Calculated properties

We ran PBE on Rb2S3 [Cmc21] and found that its volume per atom is 32.1 Å^3/atom. In the lab, it shows a volume of 30.28 Å³/atom (diffraction).
When Ag2CO3 [P63/mmc] is calculated with MACE-MPA-0+D3(BJ) (machine-learned potential), the volume per atom is 14.1 Å^3/atom. Experiment gives Ag2CO3 (P21/m) a volume of 12.57 Å³/atom (diffraction).
When La2Sb [I4/mmm] is calculated with PBEsol, the volume per atom is 31.5 Å^3/atom. Experiment gives La2Sb (I4/mmm) a volume of 32.32 Å³/atom (diffraction).
When In2Ga3As3N2 [C2] is calculated with PBEsol, the volume per atom is 19.2 Å^3/atom.
We ran PET-OMat-S (machine-learned potential) on Fe6SnGe2Si3 [P3m1] and found that its volume per atom is 14.1 Å^3/atom.
We ran PBEsol on In2Al2P3As [Pm] and found that its volume per atom is 23.5 Å^3/atom.
When In3Cu5O4 [P2] is calculated with SevenNet-0 (machine-learned potential), the volume per atom is 16.2 Å^3/atom.
We ran SevenNet-l3i5 (machine-learned potential) on Hg2ZnCdTe4 [I-42m] and found that its volume per atom is 34.8 Å^3/atom.
When HfTiBr6Cl2 [P2] is calculated with PBE+D3(BJ), the volume per atom is 29.8 Å^3/atom.
We ran PBEsol on Ge3C [P-4m2] and found that its volume per atom is 16.9 Å^3/atom.
When HfZrN2Cl2 [R3m] is calculated with PBE+D3(BJ), the volume per atom is 17.0 Å^3/atom.
When ordered InSb0.5P0.5 [P3m1] is calculated with PBE, the volume per atom is 31.3 Å^3/atom.
We ran PW91 on ordered Sn0.25Ge0.75 [Fmm2] and found that its volume per atom is 28.7 Å^3/atom.
When Sn6SiGeO16 [Immm] is calculated with PBE, the volume per atom is 11.6 Å^3/atom.
When ordered TaAs0.5P0.5 [Pc] is calculated with PBE, the volume per atom is 16.7 Å^3/atom.
We ran PET-OMAD-S (machine-learned potential) on PtCuAl4 [I422] and found that its volume per atom is 15.2 Å^3/atom.
We ran PBEsol on ZrTiGeSi3 [C2] and found that its volume per atom is 15.5 Å^3/atom.
We ran PBE on ordered Zr0.5Ti0.5Si2 [Amm2] and found that its volume per atom is 15.6 Å^3/atom.
We ran PBE on ZrWSi [P-62m] and found that its volume per atom is 16.9 Å^3/atom.
We ran PBE on YAl3N4 [Cm] and found that its volume per atom is 12.5 Å^3/atom.
When MgZnTi2O6 [R3] is calculated with PET-OMat-S (machine-learned potential), the volume per atom is 10.6 Å^3/atom.
When HfCoB [P-62m] is calculated with PBEsol, the volume per atom is 11.5 Å^3/atom.
When Ba2ZrPbO6 [P4/mmm] is calculated with SevenNet-0 (machine-learned potential), the volume per atom is 15.9 Å^3/atom.
We ran r²SCAN on La3Pt3InGa2 [Amm2] and found that its volume per atom is 22.5 Å^3/atom.
We ran PBEsol on Cu3VSeS3 [R3m] and found that its volume per atom is 19.3 Å^3/atom.
When rock salt ScN is calculated with PBE, the volume per atom is 11.5 Å^3/atom. Experiment gives it a volume of 11.46 Å³/atom (diffraction).
We ran PET-OMAD-S (machine-learned potential) on rock-salt HfC [Fm-3m] and found that its volume per atom is 12.2 Å^3/atom.
We ran MACE-MPA-0 (machine-learned potential) on FeW [Pm-3m] and found that its volume per atom is 13.4 Å^3/atom.
When ScInN2 [P4/mmm] is calculated with PBE, the volume per atom is 12.3 Å^3/atom.
We ran LDA on CsKH6SnO6 [R3] and found that its volume per atom is 10.6 Å^3/atom.
When ordered Sr0.75Ca0.25Mg2 [P3m1] is calculated with PBE, the volume per atom is 30.6 Å^3/atom.
When KF [Fm-3m] is calculated with PBEsol, the volume per atom is 18.6 Å^3/atom. In the lab, it shows a volume of 19.11 Å³/atom (diffraction).